DFT results

r²SCAN predicts that SiGe5 [No. 186] (remark: without LO-TO splitting) has a highest zone-center phonon frequency of 396 cm-1.

PET-MAD-S 1.6 (machine-learned potential) predicts that ordered Y3CuAl0.5In1.5 [No. 107] has a lowest optical phonon at the zone centre (negative if imaginary) of 58.20 cm⁻¹.

MACE-MPA-0 (machine-learned potential) gives W2Nb5 [No. 166] a volume of 17.6 Å³/atom.

r²SCAN gives CdHg6Se7 [No. 160] a formation energy of -0.33 eV/atom.

GGA-PBEsol predicts that RaSrBr4 [No. 166] (+1% isotropic strain within the (0001) plane) has a computed band gap of 4.06 eV.

r²SCAN gives alpha-cristobalite SiO2 (remark: without LO-TO splitting) a highest zone-center phonon frequency of 1203 cm-1. Experiment gives it a highest zone-centre phonon of 1196 cm⁻¹ (powder, infrared spectroscopy).

r²SCAN gives NaZnSeH [No. 166] (+0.75% isotropic strain within the (11-20) plane) a computed band gap of 2.74 eV.

r²SCAN predicts that Ta3Mn3Ir3Al2Tl [Imm2] has a lattice constant a of 4.351 Å, a lattice constant b of 13.06 Å, a lattice constant c of 6.187 Å, a density of 14.58 g/cm³, a mean distance to the nearest neighbour of 2.609 Å and a shortest distance from Al to its first shell of neighbours of 2.614 Å.

PET-OMat-S (machine-learned potential) gives Hf3VSi4 [No. 47] (remark: without LO-TO splitting) a highest zone-center phonon frequency of 367 cm-1.

HSE gives ordered In0.8Al0.2Sb [No. 82] a computed smallest direct gap of 0.666 eV and a hole mass (harmonic mean over directions) of 0.087 m_e.

PET-MAD-S 1.6 (machine-learned potential) gives ordered Ga0.5Al0.5BN2 [No. 160] (-1% isotropic strain within the (0001) plane) an energy relative to the unstrained cell of 3.119 meV/atom and a mean in-plane stress, positive in tension of -6.084 GPa.

PET-MAD-S 1.6 (machine-learned potential) predicts that NbNS [Immm] (remark: without LO-TO splitting) has a highest zone-center phonon frequency of 859 cm-1.

GGA-PBEsol gives Ba6AlGaO10 [I-42m] a formation energy of -2.51 eV/atom.

PBEsol+D3(BJ) gives InGa3Sb4 [P-4m2] a volume of 29.0 Å³/atom.

GGA-PBEsol predicts that Cu2CdGeS3Se [No. 8] has a lowest optical phonon at the zone centre (negative if imaginary) of 54.19 cm⁻¹.

r²SCAN predicts that ordered TiTa0.5Nb0.5C2 [No. 25] has a density of states within about 0.2 eV of the Fermi level of 0.284 states/eV per atom.

r²SCAN predicts that RhCu3 [No. 25] has a density of states within about 0.2 eV of the Fermi level of 0.658 states/eV per atom, a Drude plasma energy (mean over directions) of 5.713 eV and a resistivity times mean free path, ρλ (mean over directions) of 7.602 10⁻¹⁶ Ω m².

HISS predicts that SrLi2Al3 [P6/mmm] (remark: without LO-TO splitting) has a highest zone-center phonon frequency of 435 cm-1.

HSE03 predicts that ordered In0.25Ga0.25Al0.5N [No. 121] (+1.2% isotropic strain within the (001) plane) has a computed smallest direct gap of 2.877 eV.

r²SCAN+rVV10 predicts that ReTiMo2Te8 [No. 25] (remark: without LO-TO splitting) has a highest zone-center phonon frequency of 289 cm-1.

GGA-PBEsol gives NaMnSe2 [I-4m2] a net magnetic moment of 1.00 μB/atom.

LDA predicts that Li2HfI6 [No. 148] has a formation energy of -1.55 eV/atom.

WC predicts that Y4In2O9 [No. 8] (remark: doubtful: it includes the strain energy of another functional's geometry) has an energy of mixing from Y2O3 and In2O3 in the C2/m structure of 30.55 meV/atom.

r²SCAN predicts that MgCdZn2S4 [Cm] (+1.6% biaxial strain in the (001) plane) has a longest distance from Cd to its first shell of neighbours of 2.547 Å and a strain normal to the (001) plane of -1.786 %.